When Al2NP (P3m1) is calculated with DFT (LDA), the formation energy is -0.9 eV per atom.
When Na2PdH4 (I4/mmm) is calculated with DFT (PBE) (remark: doubtful: it includes the strain energy of another functional's geometry), the formation energy is -0.3 eV per atom.
We ran revPBE on YAl3N4 (yttrium aluminum nitride) (I4/mmm) (remark: doubtful: it includes the strain energy of another functional's geometry) and found that its formation energy is -0.9 eV per atom.
When PtAuSnGe7 (platinum gold tin germanide) (P1) is calculated with PET-OMat-S (machine-learned potential), the formation energy is 0.0 eV per atom.
We ran DFT (r2SCAN) on GeHf3Sn2N8 (Pm) (remark: doubtful: it includes the strain energy of another functional's geometry) and found that its formation energy is -0.8 eV per atom.
We ran PET-OMAD-S+D3(BJ) (machine-learned potential) on tetradymite-type Sb2SeTe2 (R-3m) and found that its formation energy is -0.2 eV per atom.
We ran DFT (PBE) on LiOH (P4/nmm) (remark: doubtful: it includes the strain energy of another functional's geometry) and found that its formation energy is -1.5 eV per atom. Measurements on it find a formation enthalpy of -484.9 kJ/mol (tetragonal, 298 K).
We ran MS2 on vacancy-ordered double perovskite Rb2WCl6 (Fm-3m) (remark: doubtful: it includes the strain energy of another functional's geometry) and found that its formation energy is -1.4 eV per atom. Experiment gives it a formation enthalpy of -1429 kJ/mol (single crystal, 298 K).
When ordered Hf0.5Zr0.5S2 (C2/m) is calculated with PET-OMat-S (machine-learned potential) (remark: doubtful: it includes the strain energy of another functional's geometry), the formation energy is -1.6 eV per atom.
We ran DFT (PBE) on TiVP4O14 (P1) and found that its formation energy is -2.3 eV per atom.
We ran PET-MAD-S 1.6 (machine-learned potential) on a 2D sheet of Ta2Sn4S10TeSe and found that its formation energy is -0.7 eV per atom.
When ZnAuGe2 (zinc gold germanide) (Pmn2_1) is calculated with DFT (LDA) (remark: doubtful: it includes the strain energy of another functional's geometry), the formation energy is 0.1 eV per atom.
When ScInAl2O6 (scandium indium aluminum oxide) (R3) is calculated with MACE-MPA-0 (machine-learned potential), the formation energy is -2.8 eV per atom.
We ran rev-vdW-DF2 on GeSb2STe3 (R3m) and found that its formation energy is -0.2 eV per atom.
We ran PET-MAD-S 1.6+D3(BJ) (machine-learned potential) on a 2D sheet of In2Ga2Se3Te (Pm) (layer count 1) and found that its formation energy is -0.5 eV per atom.
When BaSrCd2As4O14 (P1) is calculated with DFT (r2SCAN) (remark: doubtful: it includes the strain energy of another functional's geometry), the formation energy is -1.9 eV per atom.
When ScAl3N4 (Pm-3m) is calculated with RPBE, the formation energy is -1.1 eV per atom.
When Ga4Al2As3NP2 (C2) is calculated with DFT (PBE), the formation energy is -0.4 eV per atom.
We ran DFT (LDA) on ZrTa2C3 (zirconium tantalum carbide) (I4/mmm) (remark: doubtful: it includes the strain energy of another functional's geometry) and found that its formation energy is -0.8 eV per atom.
We ran r²SCAN+D3(BJ) on InAlAsSb (Pmn2_1) (remark: doubtful: it includes the strain energy of another functional's geometry) and found that its formation energy is -0.3 eV per atom.
We ran PBE+D3(BJ) on PdTaNbSe6 (palladium tantalum niobium selenide) (Cm) and found that its formation energy is -0.7 eV per atom.
We ran DFT (LDA) on ZrNbN2 (P-6m2) (remark: doubtful: it includes the strain energy of another functional's geometry) and found that its formation energy is -1.8 eV per atom.
We ran DFT (r2SCAN) on ordered Hf0.5Ti0.5O2 (P2/c) (remark: doubtful: it includes the strain energy of another functional's geometry) and found that its formation energy is -3.5 eV per atom. As measured, HfTiO4 (orthorhombic alpha-PbO2 type, disordered, Pbcn) has a formation enthalpy of -2034 kJ/mol (powder, 298 K, oxide-melt solution calorimetry with tabulated oxide enthalpies).
When orthorhombic NiGe (Pnma) is calculated with DFT (PBEsol), the formation energy is -0.4 eV per atom.
We ran DFT (PBEsol) on alpha-RbC2N3 and found that its formation energy is -0.1 eV per atom.
We ran DFT (r2SCAN) on double perovskite LiBa2ReO6 (Fm-3m) (remark: doubtful: it includes the strain energy of another functional's geometry) and found that its formation energy is -2.5 eV per atom.
We ran DFT (PBE) on a sheet of WMoO6 (Pm) (1 layer) (remark: doubtful: it includes the strain energy of another functional's geometry) and found that its formation energy is -2.0 eV per atom.
When a 2D sheet of CdHfCl6 (cadmium hafnium chloride) (R3) (layer count 1) is calculated with DFT (LDA) (remark: doubtful: it includes the strain energy of another functional's geometry), the formation energy is -1.7 eV per atom.
We ran DFT (PBEsol) on ordered Hf0.5Ti0.5Si (P2_1/m) (remark: doubtful: it includes the strain energy of another functional's geometry) and found that its formation energy is -0.8 eV per atom.
We ran MACE-MPA-0 (machine-learned potential) on romarchite (SnO) (remark: doubtful: it includes the strain energy of another functional's geometry) and found that its formation energy is -1.4 eV per atom. Experiment gives SnO (P4/nmm) a formation enthalpy of -67.7 kcal/mol, or -1.47 eV/atom (291 K).
When MnFeCl4 (manganese iron chloride) (C2/m) is calculated with rev-vdW-DF2, the formation energy is -1.0 eV per atom.
When ordered SnS1.25Se0.75 (Cm) is calculated with PBE+D3(BJ), the formation energy is -0.5 eV per atom.